Na3CuI4 (R-3m) by r2SCAN+D3(BJ)-ATM => volume 29.9 A^3/atom
Zn4Bi2S (P4/mmm) by DFT (PBE) => volume 25.6 A^3/atom
ScTiC2 (R-3m) by SevenNet-l3i5 (machine-learned potential) => volume 11.4 A^3/atom
Er4NiBiSb8 (C2/m) by DFT (PBE) => volume 26.3 A^3/atom
Ag2ThN2 (P-3), P = 6 GPa by DFT (PBEsol) => volume 14.7 A^3/atom
anatase TiO2 (I41/amd), -2% biaxial strain in the (110) plane by RPBE => volume 11.7 A^3/atom; vs observed: unstrained TiO2 (I41/amd): volume = 11.17 Å³/atom (diffraction)
LiMg6CrO8 (P4/mmm) by MACE-MPA-0 (machine-learned potential) => volume 9.6 A^3/atom
Li2Br3 (R-3c) by DFT (PBE) => volume 24.2 A^3/atom
GaN (P63/mmc) by PW91 => volume 10.1 A^3/atom; vs observed: GaN (P63mc): volume = 11.52 Å³/atom (diffraction)
Ba3SrTa2O9 (P-3m1) by DFT-LDA => volume 14.9 A^3/atom; vs observed: Ba3SrTa2O9 (P63/mmc): volume = 16.34 Å³/atom (diffraction)
GePb5C2 (R3m) by DFT (PBEsol) => volume 24.8 A^3/atom
GeSc4Te7 (P-3m1) by DFT-LDA => volume 27.7 A^3/atom
CaAl2HfO6 (R32) by r2SCAN meta-GGA => volume 9.8 A^3/atom
MgGeO2 (C2/m), P = 5 GPa by rev-vdW-DF2 => volume 11.4 A^3/atom
tetragonal HfO2 by PET-OMAD-S+D3(BJ) (machine-learned potential) => volume 10.7 A^3/atom; vs observed: HfO2 (P21/c): volume = 11.53 Å³/atom (diffraction)
InAlO3 (P63/mmc), -0.75% biaxial strain in the (0001) plane by LAK => volume 11.0 A^3/atom
ZrNb3C2N2 (P-3m1), ordered P-3m1 structure with 25% unlike-atom pairs by SevenNet-l3i5 (machine-learned potential) => volume 11.5 A^3/atom
rock-salt TiN by DFT (PBE) => volume 9.6 A^3/atom; vs observed: volume = 9.51 Å³/atom (diffraction)
C15 CaPd2 by DFT (PBEsol) => volume 18.3 A^3/atom
HfTa4N5 (I4/mmm), P = 3 GPa by DFT (PBE) => volume 10.9 A^3/atom
sudburyite (PdSb) (P63/mmc) by revTPSS => volume 20.1 A^3/atom; vs observed: volume = 20.10 Å³/atom (diffraction)
NaFeAs (P4/nmm), biaxial ε_∥ = -1%, (001) plane by DFT (PBE) => volume 18.0 A^3/atom
GeSnS3Se (P3m1) by PBE+D3(BJ) => volume 21.6 A^3/atom
RuCo2PdSi8 (Pmmm), at 12 GPa by r2SCAN meta-GGA => volume 13.0 A^3/atom